Computed values

Formula  Space group  Case  Functional  Remark  V/N [A^3/atom]  measured
BaCuZn3  Pm-3m  -  PBEsol  -  21.3  -
hexagonal CdAl₂B₆ (cadmium aluminum boride)  P6/mmm, No. 191  -  HSE06  -  9.3  -
tetragonal Pt-Cu-Al compound Pt₂Cu₃Al₅  P4/mmm, No. 123  -  EAM (force field)  doubtful: it relaxed to a cell whose proportions differ from the given one's by over 8%  14.7  -
cubic CsSbN₂  Fd3̄m, No. 227  pressure: 4 GPa  vdW-DF-C09  -  21.8  -
trigonal HfVMo₂N₄ (hafnium vanadium molybdenum nitride)  P3m1, No. 156  ε_biax = -1% in the (0001) plane  r2SCAN  -  10.0  -
trigonal Ge₃Si₂C  P3m1, No. 156  pressure: 8 GPa  MACE-MPA-0 (machine-learned potential)  -  17.0  -
rutile NbO₂  -  -  PET-OMAD-S (machine-learned potential)  -  11.7  NbO2 (I41/a): volume 11.69 Å³/atom (diffraction)
rhombohedral V₂Ta₃Nb₂C₇ (vanadium tantalum niobium carbide)  R3m, No. 160  -  SevenNet-l3i5 (machine-learned potential)  -  10.7  -
trigonal Zr₂Ta₃CN₄  P3m1, No. 156  -  WC  -  11.4  -
monoclinic Hf₂Ti₄NiSb (hafnium titanium nickel antimonide)  Pm, No. 6  ε_biax = -0.8% in the (100) plane  CHGNet 0.3.0 (machine-learned potential)  -  17.9  -
orthorhombic Zr₃Bi₂Sb (zirconium bismuth antimonide)  Cmcm, No. 63  -  PET-MAD-S 1.6 (machine-learned potential)  -  24.9  -
Fe14AlSn  Cmmm  +2% biaxial strain in the (010) plane  r2SCAN  -  12.7  -
orthorhombic Li-Ga compound LiGa₃  Cmmm, No. 65  -  PBEsol  -  16.5  -
A-type Y2O3  P-3m1  -1.2% uniaxial strain along [1-100]  PBEsol  -  13.2  unstrained Y2O3 (Ia-3): volume 14.81 Å³/atom (diffraction)
monoclinic Li₂CdTe₂ (lithium cadmium telluride)  P2₁/m, No. 11  -  MACE-MPA-0 (machine-learned potential)  doubtful: it relaxed to a cell whose proportions differ from the given one's by over 8%  28.2  -
SrTa4O11  P6322  +2% uniaxial strain along [1-100]  r2SCAN  -  13.2  unstrained SrTa4O11 (P6322): volume 13.05 Å³/atom (295 K, diffraction)
monoclinic ZrTa₃C₄ (zirconium tantalum carbide)  C2/m, No. 12  -1.6% [100] uniaxial strain  r2SCAN  -  11.5  -
Li4CdN2  C2/m  +2.4% biaxial strain in the (0001) plane  r2SCAN  -  11.4  -
orthorhombic Cu-Ni-Au-In compound CuNi₂AuIn₂  Cmmm, No. 65  +3% [001] uniaxial strain  PBEsol  -  17.0  -
tetragonal Y-Zn-Ga compound Y₃ZnGa₂  I4/mmm, No. 139  ε_biax = -1.5% in the (001) plane  PBEsol  -  21.6  -
cubic Ti-Ta-Mo compound TiTa₂Mo  Fm3̄m, No. 225  -  PBEsol  -  16.5  -
B7N5P2  R3m  -0.75% biaxial strain in the (11-20) plane  r2SCAN  -  7.3  -
tetragonal Ir-Ni-Cu-Al compound Ir₂NiCuAl₂  P4mm, No. 99  -  r2SCAN  -  12.7  -
triclinic Pt-Ni compound Pt₃Ni₂  P1̄, No. 2  alternating spin-up and spin-down (100) planes  r2SCAN  -  13.7  -